Simulation summary

| Crystal | Symmetry | System | Functional | Remark | Result | measured |
|---|---|---|---|---|---|---|
| tetragonal Cd2MoWO8 | I-4 | - | GGA-PBEsol | - | cell volume per atom 12 Å³ per atom | - |
| monoclinic Hg5S3Se2 | Cm | uniaxial [010] strain of +0.8% | vdW-DF-C09 | - | cell volume per atom 28 Å³ per atom | - |
| orthorhombic Mg3FeO4 | Cmmm | - | PET-OMat-S (machine-learned potential) | not the ground state | Debye temperature from elastic constants 707.1 K | - |
| trigonal Cd3Hg3SSe5 | P3m1 | - | GGA-PBEsol | - | mass density 6.737 g cm⁻³; average distance from each atom to its closest neighbor 2.619 Å; lattice parameter a 4.297 Å; c-axis length 21.05 Å; average distance from the Hg site to its 4 nearest neighbors 2.637 Å | - |
| trigonal Zn2Hg2SSe3 | P3m1 | (0001) in-plane biaxial strain of +2.4% | PET-MAD-S 1.6 (machine-learned potential) | - | ΔE vs. the undeformed cell 8.421 meV atom⁻¹; direction-averaged in-plane stress σ_ip (positive for tension) 2.180 GPa | - |
| NaLiV2Se3S | C2/m | - | r2SCAN+D3(BJ) | - | cell volume per atom 17 Å³ per atom | - |
| rhombohedral IrCo2NiGa4 | R-3m | - | HSE12s | - | magnetic moment per atom 0.4 μB per atom | - |
| triclinic Ba2SiGeTe6 | P-1 | P-1-type order, 100% pairs of dissimilar atoms | HSE06 | - | calculated VBM–CBM gap 1.4 eV | - |
| rhombohedral PbNiC2O6 | R-3m | - | SevenNet-l3i5 (machine-learned potential) | - | c44 3.41 GPa; ν_VRH 0.403 | - |
| tetragonal CsMg4PAs2 | P4/mmm | - | LDA | - | G_H 23.27 GPa; polycrystalline Young's modulus (Hill) 56.67 GPa; c11 89.15 GPa; c12 17.29 GPa; c13 13.89 GPa | - |
| BaCd2 | Imma | - | r²SCAN | - | calculated VBM–CBM gap 0.0 eV | - |
| trigonal Ta3Cr7FeAl | P3m1 | - | SevenNet-0 (machine-learned potential) | - | bulk modulus B 228 GPa | - |
| orthorhombic Mg2AgAuO4 | Cmmm | - | MS1 | doubtful: it includes the strain energy of another functional's geometry | E_f -1.4 eV per atom | - |
| rhombohedral CaPbC2O6 | R-3 | - | r²SCAN | doubtful | harmonic average of the effective mass of holes over crystal directions 3.025 mₑ | - |
| tetragonal Pt6AgAuZn4 | I4/mmm | - | PET-OMat-S (machine-learned potential) | - | c44 67.82 GPa; ν_VRH 0.364; polycrystalline longitudinal sound velocity 3.880 km/s; polycrystalline shear wave velocity 1.796 km/s; Debye temperature from elastic constants 242.8 K | - |
| NbSe2 | P63/mmc | -3% uniaxial strain along [1-100] | rev-vdW-DF2 | - | calculated VBM–CBM gap 0.0 eV | unstrained NbSe2 (P-6m2): band gap = 0 eV (a metal, no gap) |
| CsK2MnO4 | I-42m | - | optB86b-vdW+U+SOC | - | magnetic moment per atom 0.2 μB per atom | - |
| trigonal In4Al2NAs5 | P3m1 | (0001) in-plane biaxial strain of -2% | GGA-PBEsol | - | ΔE vs. the undeformed cell 8.100 meV atom⁻¹; direction-averaged in-plane stress σ_ip (positive for tension) -2.653 GPa | - |
| monoclinic Na2AuCoO4 | Pm | (100) in-plane biaxial strain of +1% | GGA-PBEsol | - | maximum first-shell bond length around sodium 2.607 Å; perpendicular strain ε_⊥ along the (100) normal -0.196 % | - |
| tetragonal Rh2CoPb | I4/mmm | - | optB86b-vdW | - | density of states within about 0.2 eV of the Fermi energy 1.078 states/eV per atom; average Fermi velocity 2.603 10⁵ m/s; spin polarization near E_F -47.89 %; highest spin magnetic moment among all atomic sites 1.655 μB | - |
| trigonal Nb2C | P-3m1 | [1-100], [11-20] shear strain component = +3.6% | PET-OMat-S (machine-learned potential) | - | ΔE vs. the undeformed cell 7.601 meV atom⁻¹; shearing stress 4.643 GPa | - |
| monoclinic Pb2WTiO6 | C2/m | - | HISS | - | calculated VBM–CBM gap 0.0 eV | - |
| monoclinic C6H5NSe3 | P21/m | under an applied pressure of 1 GPa | rVV10 | doubtful | harmonic average of the effective mass of holes over crystal directions 1.708 mₑ | - |
| CuHg2GaSe3S | Cm | Cm order with 50% unlike pairs | HSE06 | doubtful: it includes the strain energy of another functional's geometry | energy relative to the Cm ordering with 67% unlike pairs -3.800 meV atom⁻¹ | - |
| monoclinic ZrW2MoSi4 | C2/m | - | rMS-RPBEl | doubtful: it includes the strain energy of another functional's geometry | E_f 0.0 eV per atom | - |
| SnHg2ZnTe4 | R3m | - | GGA-PBEsol | - | cell volume per atom 27 Å³ per atom | - |
| monoclinic Ga5P3As2 | C2 | - | HSE06 | - | lattice parameter a 12.41 Å; lattice parameter b 5.550 Å; c-axis length 8.773 Å; mass density 4.596 g cm⁻³; average distance from each atom to its closest neighbor 2.386 Å; β angle of the conventional unit cell 135.0 ° | - |
| C4F12O5Sb2 | C2/c | at 4 GPa | LDA | - | calculated E_g^dir 3.937 eV | - |
| Sr2Mg2SiGe | P21/m | - | PET-OMAD-S (machine-learned potential) | - | energy per atom referenced to the P4mm atomic arrangement -0.377 meV atom⁻¹ | - |
| cubic Pt3Mg7 | Im-3m | - | GGA-PBEsol | doubtful | density of states within about 0.4 eV of the Fermi energy 0.357 states/eV per atom | - |
| monoclinic HfZrSeS5 | Pm | - | r2SCAN+D3(BJ) | - | harmonic average of the effective mass of holes over crystal directions 0.676 mₑ; G_H 24.28 GPa; polycrystalline Young's modulus (Hill) 61.19 GPa; ν_VRH 0.260 | - |
| cubic Mg2Ge | - | (111) in-plane biaxial strain of +2% | vdW-DF2 | - | calculated E_g^dir 0.462 eV | unstrained Mg2Ge (antifluorite, Fm-3m): smallest direct gap = 1.64 eV (E0 transition at k = 0, tentative assignment, electroreflectance) |